Relaxed structures from a DFT study of Si on Al's site in MgAl2O4 (Fd-3m)

They can include metastable forms and reference structures, such as a clean host or a free molecule. Learned potentials proposed many of the starting structures, and made any amorphous part.

A periodic cell (Al23Mg12O48Si, net moment 1 μB), relaxed in HSE06 with forces of up to 0.12 eV/Å left:
84
Lattice="-8.0847 -4.0424 4.0424 -4.0424 4.0424 8.0847 -4.0424 8.0847 -4.0424" pbc="T T T"
Al -4.032 6.095 -1.98
O -5.947 6.182 -1.915
O -9.998 3.924 -0.114
O -4.17 6.177 -0.098
O -5.958 7.982 -0.113
Al -2.024 2.026 -0.009
Al -8.064 4.057 -0.017
Al -6.072 6.072 0.008
O -3.931 1.912 0.102
O -6.151 4.175 0.097
O -7.977 5.952 0.101
Mg -7.092 1.005 1.002
Mg -11.122 5.046 1.002
Mg -7.076 9.098 1.018
O -3.933 0.112 1.904
O -2.137 1.914 1.903
O -10.235 1.957 1.938
O -7.967 4.133 1.868
O -6.185 5.961 1.918
Al -10.044 0.025 2.015
Al -2.028 0.007 2.016
Al -4.047 2.025 2.017
Al -6.065 4.044 2.014
Al -8.099 6.044 2.03
O -5.953 2.131 2.123
O -12.249 3.935 2.126
O -4.153 3.933 2.129
O -10.042 6.188 2.126
O -8.25 7.962 2.072
O -8.147 -0.113 2.182
Mg -5.056 -1.003 3.03
Mg -9.074 3.065 3.046
Mg -5.052 7.074 3.044
O -8.205 -1.917 3.94
O -9.999 -0.101 3.926
O -4.152 2.13 3.928
O -5.948 3.927 3.93
O -8.289 5.943 3.877
Al -8.084 0.001 4.05
Al -6.065 2.025 4.034
Al -4.042 4.04 4.04
Al -10.11 5.988 4.027
O -9.91 7.996 3.965
O -6.187 0.116 4.139
Al -12.145 4.041 4.057
O -12.01 5.963 4.15
Si -8.158 8.158 4.081
O -7.985 9.93 4.137
O -7.975 1.916 4.163
O -10.268 4.102 4.159
O -5.87 8.307 4.243
Mg -11.119 1.016 5.053
Mg -7.072 5.048 5.052
Mg -11.12 9.112 5.061
O -10.209 5.946 5.938
O -7.984 8.221 5.922
Al -6.07 -0.009 6.017
O -7.969 0.113 5.966
O -6.173 1.904 5.956
O -3.93 4.147 5.958
O -12.023 4.158 5.957
Al -8.085 2.026 6.066
Al -10.115 4.031 6.066
Al -12.115 6.068 6.062
Al -14.146 8.079 6.061
O -9.996 2.123 6.182
O -8.197 3.927 6.18
O -14.028 6.172 6.181
O -5.951 6.189 6.166
O -12.235 7.984 6.155
Mg -9.101 -1.015 7.07
Mg -5.06 3.037 7.064
Mg -9.099 7.068 7.069
O -8.194 2.129 7.976
O -9.998 3.927 7.976
O -12.17 6.232 7.956
Al -10.107 2.015 8.088
Al -8.09 4.043 8.081
Al -14.063 6.071 8.102
O -10.217 0.102 8.196
O -12.01 1.899 8.201
O -6.175 4.152 8.189
O -10.213 1.902 9.999
Al -12.121 2.022 10.111

A periodic cell (Al23Mg12O48Si, charge +1), relaxed in DD-RSH-CAM with forces of up to 0.11 eV/Å left:
84
Lattice="-8.0847 -4.0424 4.0424 -4.0424 4.0424 8.0847 -4.0424 8.0847 -4.0424" pbc="T T T"
Al -4.055 6.069 -2.02
O -5.942 6.176 -1.906
O -10.005 3.918 -0.105
O -4.148 6.161 -0.132
O -5.939 7.971 -0.115
Al -2.02 2.018 0.003
Al -8.088 4.043 0.005
Al -6.062 6.064 0.001
O -3.925 1.91 0.11
O -6.184 4.157 0.115
O -7.975 5.966 0.129
Mg -7.061 1.007 1.01
Mg -11.105 5.079 1.019
Mg -7.061 9.104 1.006
O -3.923 0.115 1.904
O -10.246 1.876 1.88
O -2.131 1.908 1.906
O -7.977 4.168 1.923
O -6.182 5.95 1.908
Al -2.022 0.006 2.016
Al -4.04 2.021 2.021
Al -6.058 4.036 2.025
Al -8.069 6.059 2.017
O -8.209 -0.11 2.12
O -5.949 2.134 2.136
O -12.23 3.918 2.12
O -4.157 3.927 2.137
O -9.961 6.208 2.163
O -8.16 8.008 2.246
Mg -5.051 -1.007 3.02
Mg -9.102 3.006 3.023
Mg -5.046 7.065 3.021
O -8.196 -1.894 3.929
O -10.005 -0.11 3.915
O -4.155 2.132 3.933
O -5.953 3.931 3.93
Al -8.082 0 4.042
Al -6.06 2.025 4.038
Al -12.12 4.042 4.037
Al -4.042 4.043 4.043
O -8.161 6.288 3.963
O -9.88 8.006 3.965
Si -8.083 8.085 4.043
O -10.203 4.167 4.147
Al -10.108 6.058 4.056
O -6.285 8.163 4.119
O -8.004 9.883 4.119
O -6.16 0.11 4.169
O -7.969 1.894 4.156
O -11.995 5.966 4.15
Mg -11.115 1.007 5.064
Mg -7.062 5.053 5.063
Mg -11.118 9.104 5.064
O -8.005 8.162 5.841
O -6.175 1.901 5.949
O -12.01 4.157 5.94
O -10.218 5.95 5.943
O -7.956 0.111 5.965
O -3.928 4.154 5.954
Al -6.068 0.018 6.057
Al -8.086 2.025 6.065
Al -10.099 4.035 6.067
Al -12.125 6.063 6.063
Al -6.055 8.066 6.069
O -9.989 2.134 6.175
O -8.195 3.931 6.172
O -14.033 6.177 6.184
O -5.948 6.183 6.177
O -12.239 7.97 6.187
Mg -9.105 -1.007 7.074
Mg -5.061 3.033 7.064
Mg -9.104 7.064 7.078
O -8.192 2.132 7.97
O -9.987 3.928 7.968
O -12.255 6.162 7.977
Al -10.104 2.021 8.084
Al -8.081 4.042 8.083
Al -14.143 6.068 8.071
O -10.221 0.115 8.202
O -12.015 1.911 8.2
O -6.17 4.154 8.196
O -10.219 1.908 9.993
Al -10.108 0.007 10.102
Al -12.122 2.018 10.105

A periodic cell (Al23Mg12O48Si, charge -1), relaxed in DD-RSH-CAM with forces of up to 0.14 eV/Å left:
84
Lattice="-8.0847 -4.0424 4.0424 -4.0424 4.0424 8.0847 -4.0424 8.0847 -4.0424" pbc="T T T"
Al -3.996 6.088 -1.908
O -5.954 6.193 -1.906
O -3.798 4.331 -1.729
O -9.997 3.928 -0.153
Al -8.037 4.058 -0.076
O -6.007 8.001 -0.117
Al -2.016 2.033 -0.01
Al -6.084 6.081 0.007
O -4.229 6.26 -0.022
O -3.927 1.903 0.105
O -6.137 4.201 0.063
O -7.989 5.961 0.089
Mg -7.14 1.02 0.99
Mg -11.142 5.012 0.986
Mg -7.094 9.121 1.02
O -7.929 4.065 1.743
O -3.945 0.114 1.892
O -2.15 1.904 1.9
O -10.193 2.08 1.939
O -6.222 5.952 1.922
Al -2.041 -0.002 2.01
Al -10.076 0.075 2.049
Al -4.055 2.024 2.005
Al -6.063 4.037 1.977
Al -8.13 5.948 1.997
O -5.949 2.131 2.112
O -12.282 3.928 2.13
O -4.159 3.932 2.112
O -10.071 6.196 2.061
O -8.254 7.968 2.128
O -8.138 -0.113 2.212
Mg -5.079 -0.999 3.015
Mg -9.034 3.227 3.095
Mg -5.088 7.096 3.073
O -8.434 5.462 3.696
O -8.199 -1.935 3.933
O -4.166 2.141 3.919
O -5.949 3.94 3.912
O -9.978 7.968 3.884
O -9.925 -0.11 3.986
Al -6.077 2.049 4.028
Al -4.062 4.053 4.026
Al -10.132 5.942 3.997
Si -8.17 8.105 3.951
Al -8.08 0.012 4.05
O -6.182 0.138 4.149
Al -12.203 4.054 4.09
O -12.037 5.961 4.139
O -7.996 9.853 4.125
O -7.966 1.949 4.164
O -10.386 4.062 4.2
Mg -11.136 1.023 4.997
Mg -7.118 5.128 5.009
Mg -11.105 9.121 5.034
O -7.978 0.138 5.949
O -6.181 1.91 5.948
O -3.937 4.149 5.945
O -10.205 5.951 5.905
Al -6.108 -0.01 6.016
O -12.066 4.199 5.989
Al -12.12 6.081 6.043
Al -8.099 2.05 6.053
Al -10.152 4.037 6.067
O -12.245 8.002 6.118
O -10.014 2.131 6.182
O -8.216 3.94 6.18
O -14.031 6.192 6.174
O -5.945 6.199 6.183
Mg -9.059 7.095 7.044
Mg -9.113 -1 7.05
Mg -5.063 3.031 7.065
O -12.144 6.269 7.896
O -8.208 2.141 7.963
O -10.016 3.932 7.97
Al -10.124 2.024 8.075
Al -8.102 4.053 8.067
Al -14.031 6.09 8.133
O -10.237 0.113 8.183
O -12.023 1.902 8.202
O -6.184 4.15 8.191
O -13.818 4.342 8.343
O -10.228 1.903 9.98
Al -10.117 -0.003 10.087
Al -12.138 2.033 10.114

A periodic cell (Al23Mg12O48Si, net moment 1 μB), relaxed in DD-RSH-CAM with forces of up to 0.20 eV/Å left:
84
Lattice="-8.0847 -4.0424 4.0424 -4.0424 4.0424 8.0847 -4.0424 8.0847 -4.0424" pbc="T T T"
Al -4.033 6.098 -1.977
O -5.945 6.189 -1.909
O -9.992 3.914 -0.116
O -4.173 6.179 -0.102
O -5.956 7.979 -0.114
Al -2.025 2.026 -0.012
Al -8.059 4.059 -0.013
Al -6.071 6.072 0.012
O -3.929 1.91 0.103
O -6.151 4.181 0.103
O -7.973 5.951 0.113
Mg -7.091 1.005 1
Mg -11.127 5.044 0.998
Mg -7.077 9.097 1.022
O -3.929 0.115 1.9
O -2.14 1.911 1.898
O -10.244 1.961 1.938
O -7.96 4.137 1.867
O -6.188 5.957 1.918
Al -10.039 0.026 2
Al -2.028 0.009 2.016
Al -4.046 2.024 2.016
Al -6.061 4.044 2.016
Al -8.1 6.045 2.043
O -5.947 2.134 2.126
O -12.254 3.931 2.129
O -4.153 3.929 2.132
O -10.048 6.191 2.125
O -8.264 7.97 2.091
O -8.149 -0.118 2.187
Mg -5.054 -1.006 3.031
Mg -9.077 3.066 3.048
Mg -5.047 7.082 3.053
O -8.21 -1.915 3.933
O -9.995 -0.104 3.91
O -4.154 2.132 3.925
O -5.941 3.921 3.928
O -8.308 5.919 3.872
Al -8.082 0.002 4.044
Al -6.064 2.025 4.031
Al -4.04 4.039 4.041
Al -10.106 5.977 4.025
O -9.9 8.009 3.973
O -6.189 0.119 4.142
Al -12.147 4.037 4.061
Si -8.193 8.187 4.086
O -8.001 9.915 4.131
O -7.97 1.914 4.164
O -10.277 4.102 4.164
O -12.001 5.955 4.152
Mg -7.079 5.047 5.045
Mg -11.117 1.013 5.05
Mg -11.13 9.122 5.072
O -6.179 1.898 5.949
O -10.211 5.937 5.933
O -7.999 8.23 5.897
Al -6.073 -0.011 6.011
O -7.966 0.114 5.957
O -3.925 4.148 5.954
O -12.016 4.163 5.953
Al -8.086 2.023 6.064
Al -10.114 4.027 6.068
Al -12.11 6.07 6.061
Al -14.145 8.078 6.062
O -9.993 2.123 6.185
O -8.201 3.918 6.183
O -14.017 6.176 6.186
O -5.943 6.191 6.167
O -12.238 7.983 6.162
Mg -9.098 -1.017 7.071
Mg -5.07 3.043 7.052
Mg -9.103 7.066 7.069
O -8.197 2.132 7.971
O -9.994 3.921 7.973
O -12.168 6.243 7.952
Al -10.107 2.012 8.088
Al -8.09 4.043 8.08
Al -14.052 6.064 8.103
O -10.217 0.104 8.2
O -12.003 1.894 8.205
O -6.18 4.155 8.192
O -13.913 4.284 8.296
O -10.213 1.897 9.997
Al -12.117 2.019 10.109
